First-principles data

Within r²SCAN, with faces that a learned potential relaxed and DFT didn't, hexagonal barium aluminate (BaAl2O4) (#182) is found to have a formation energy of a 5 nm nanoparticle from MLIP-relaxed slabs (no DFT relaxation) of -3.145 eV atom⁻¹.
Within r2SCAN, SrCa2Sb2 (P-3m1) is found to have a total magnetic moment per atom of 0.00 μ_B/atom.
tetragonal LaFe2Ge2 (#139) was studied in r2SCAN, where its maximum local moment m_max equals 2.86 μ_B, its magnetization equals 0.69 T, its Fermi-level spin polarization magnitude equals 41 % and its FM stabilisation energy against the most favourable competing order equals 12 meV per magnetic atom.
CsCl-type rubidium hydride was studied in HSE06, where its theoretical direct gap E_g^dir equals 4.34 eV. Measurements on RbH (Fm-3m) find an optical gap of 4.91 eV (at an unstated temperature, by optical transmission).
ScThAsTe2 (Cmcm) was studied in r2SCAN, where its E_form equals -1.43 eV atom⁻¹.
Within r2SCAN, the (100) face of orthorhombic hafnium diantimonide (HfSb2) (#58) is found to have a surface energy σ of 0.86 J/m^2.
The (111) face of orthorhombic tungsten diphosphide was studied in PBE, where its surface energy σ equals 1.56 J/m^2.
cubic Pa3Ir (#221) was studied in PBE, where its average volume per atom equals 22.6 Å3/atom.
orthorhombic Mo3O2S7 (#38) was studied in an optimally tuned hybrid with spin-orbit coupling, where its theoretical bandgap equals 2.04 eV.
Within PBEsol, 10 µm of 2H-AlGa3N4, doped to 5e16 cm⁻³ is found to have an energy of formation from the binary constituents of 4.1 meV per atom.
Within a fit to the RPA's screening (on r²SCAN's bands), trigonal Cd2Br3 (#164) is found to have a screening parameter μ of 1.20 Å⁻¹.
Si with 5×10¹⁶ cm⁻³ Bi at +0.6% strain was studied in VASP (r²SCAN) (remark: the next with an even envelope), where its energy gap to the next level equals 8.19 meV.
The (001) surface of SrIrGa (P4/nmm) was studied in r2SCAN, where its surface energy σ equals 0.43 J/m^2.
The (0001) face of hexagonal GdPt2In (#194) was studied in RPBE, where its ΔE_ads(CH3) at the RPBE level equals 0.59 eV, its RPBE adsorption energy of C equals 3.23 eV and its RPBE adsorption energy difference ΔE_C − ΔE_CH3 equals 2.64 eV.
Hf3NbN5 (Cm) was studied in r2SCAN, where its theoretical bandgap equals 0.00 eV.
Within r2SCAN, orthorhombic Y3AlO6 (#36) is found to have a stabilisation energy of the self-trapped hole relative to the delocalised hole of 0.62 eV and a self-trapped hole level depth of 1.93 eV.